Simulation summary

With r²SCAN+D3(BJ)-ATM, we obtain for BaMgO2 [P3_121, no. 152] a volume of 16.8 A^3/atom.
Calculations on CaBi2O4 [R-3m, no. 166] with rVV10 yield a hole effective mass mh* harmonically averaged over directions of 1.383 m_e, a second-order elastic constant C11 of 123.3 GPa, a second-order elastic constant C12 of 101.9 GPa, a second-order elastic constant C13 of 25.84 GPa and a second-order elastic constant C33 of 53.86 GPa.
Calculations on Sc2InGaO6 [P-3m1, no. 164] (at 1.5 GPa) with DFT-r2SCAN yield a lowest optical phonon frequency at Γ (imaginary shown as negative) of 66.94 cm⁻¹.
With DFT (LDA), we obtain for AlScIrPt [F-43m, no. 216] a formation energy of -1.01 eV atom⁻¹.
Calculations on MgZrCo4 [F-43m, no. 216] with DFT-r2SCAN yield a cell parameter a of 6.867 Å, a density of 7.205 g/cm³ and a nearest-neighbor distance averaged over all atoms of 2.562 Å.
Calculations on In4NSbPAs [Cm, no. 8] (+1.5% uniaxial strain along [010]) with DFT-r2SCAN yield a lowest optical phonon frequency at Γ (imaginary shown as negative) of 41.63 cm⁻¹.
Calculations on TaRu2In [Fm-3m, no. 225] with DFT-r2SCAN yield an electronic density of states near the Fermi level (within about 0.2 eV) of 0.128 states/eV per atom.
Calculations on Hf2AlSi2 [Immm, no. 71] with vdW-DF3-opt2 (remark: doubtful: it includes the strain energy of another functional's geometry) yield a formation energy of -0.62 eV atom⁻¹.
With DFT-HSE06, we obtain for SrScAl2 [Amm2, no. 38] a formation energy of -0.20 eV atom⁻¹.
Calculations on Co3PtN [Pm-3m, no. 221] with BEEF-vdW yield a volume of 11.2 A^3/atom.
With DFT-r2SCAN, we obtain for NiSi2 [Fm-3m] (+3.6% biaxial strain in the (111) plane) a product of resistivity and electron mean free path in the ab plane of 11.82 10⁻¹⁶ Ω m², a ρ0λ along c of 15.08 10⁻¹⁶ Ω m², a strain energy of 30.38 meV per atom and a mean in-plane stress σ∥ (positive = tensile) of 9.850 GPa.
Calculations on W2TiSiC4 [P3m1, no. 156] (+1% biaxial strain in the (0001) plane) with DFT-r2SCAN yield a lowest optical phonon frequency at Γ (imaginary shown as negative) of 68.46 cm⁻¹.
With LAK, we obtain for SrCaCdAsP [Cmc2_1, no. 36] a hole effective mass mh* harmonically averaged over directions of 0.365 m_e.
With DFT-HSE06, we obtain for BaPdAlIn [R3m, no. 160] (on the lattice of BaPdZnIn) an electronic density of states near the Fermi level (within about 0.2 eV) of 0.641 states/eV per atom and a ⟨vF⟩ of 4.471 10⁵ m/s.
Calculations on Na2ScInI4Br2 [P-1, no. 2] with DFT-r2SCAN yield a volume of 37.3 A^3/atom.
With DFT-PBEsol, we obtain for CaScLi2Ga2 [P-3m1, no. 164] an electronic density of states near the Fermi level (within about 0.2 eV) of 0.622 states/eV per atom, a Hill shear modulus of 27.09 GPa, a polycrystalline Young's modulus (Hill) of 66.77 GPa, a second-order elastic constant C11 of 99.71 GPa, a second-order elastic constant C12 of 25.26 GPa and a second-order elastic constant C13 of 15.67 GPa.
With DFT-r2SCAN, we obtain for CdCu3O4 [R3m] a density of 6.227 g/cm³, a nearest-neighbor distance averaged over all atoms of 1.965 Å, a cell parameter a of 3.243 Å, a unit-cell parameter c of 32.23 Å and a Cu-site bond length averaged over the 4 nearest neighbours of 1.951 Å.
Calculations on Ni2SnGe3 [Pn-3m] with DFT-PBEsol yield a formation energy of -0.19 eV atom⁻¹.
Experimentally, Al2O3 (C2/m) has a = 11.86, c = 5.63 Å (powder, X-ray diffraction, on the paper's own axes). Experimentally, unstrained Al2O3 (θ, C2/m) has a density of 3.56 g/cm³ (293 K). With DFT-r2SCAN, we obtain for theta-Al2O3 [C2/m] (+1% biaxial strain in the (001) plane) a cell parameter a of 11.93 Å, a length of lattice vector b of 2.939 Å, a unit-cell parameter c of 5.596 Å, a density of 3.562 g/cm³, a nearest-neighbor distance averaged over all atoms of 1.790 Å and a shortest Al–neighbor distance in the first coordination shell of 1.755 Å.
With revTPSS, we obtain for zinc metasilicate [Amm2, no. 38] a calculated direct band gap of 3.035 eV.
Calculations on SrPtGa [P-6m2, no. 187] with DFT-PBEsol yield a formation energy of -0.77 eV atom⁻¹.
With DFT (LDA), we obtain for InGeSbTe3 [P3m1, no. 156] (remark: doubtful: it includes the strain energy of another functional's geometry) a formation energy of -0.11 eV atom⁻¹.
Calculations on Ti2B [R-3m, no. 166] with RPA@r²SCAN (remark: doubtful: it includes the strain energy of another functional's geometry) yield a formation energy of -0.27 eV atom⁻¹.
Calculations on ordered Hf0.25Ti0.75Zn [I4/mmm, no. 139] with DFT-PBEsol yield a volume of 15.5 A^3/atom.